Within r²SCAN, Sc2Pt5In4 in P3m1 is found to have a density of 12.28 g/cm³, an energy above competing phases of 33 meV/atom, a cohesive energy of 5.06 eV/atom and a states at Fermi level of 0.40 per eV per atom.
Lu2O2S in Pnma was studied in r²SCAN, where its formation energy equals -3.4 eV per atom.
AgIn2AsTe2 in I-4m2 was studied in r2SCAN+rVV10, where its density equals 5.85 g/cm³, its energy above competing phases equals 12 meV/atom and its cohesive energy equals 3.08 eV/atom.
K2SnBr6 in Pnnm was studied in r2SCAN+rVV10, where its volume equals 36 Å³ per atom.
Within r²SCAN, H2SiO2 in P4332 is found to have a density of 2.02 g/cm³, an energy above competing phases of 15 meV/atom and a cohesive energy of 4.80 eV/atom.
YbAs2 in Cmcm was studied in r²SCAN, where its net magnetic moment equals 0.0 μB per atom.
BeGeAs2 in I-42d was studied in r2SCANh, where its volume equals 20 Å³ per atom.
Np4Se7S3 in Pm was studied in r2SCAN+rVV10, where its density equals 8.55 g/cm³, its cohesive energy equals 4.90 eV/atom and its states at Fermi level equals 0.52 per eV per atom.
Ni7Pt2Al7 in R-3m was studied in GGA-PBE, where its volume equals 13 Å³ per atom.
Within GGA-PBE, Cs2CoMn2Se4 in C222 is found to have a volume of 29 Å³ per atom.
Within r²SCAN, Te2Br in Pmmn is found to have a net magnetic moment of 0.0 μB per atom.
As measured, BaCu2S2 (Pnma) has a volume of 19.51 Å³/atom (diffraction). BaCu2S2 in C2/m was studied in r²SCAN, where its volume equals 26 Å³ per atom.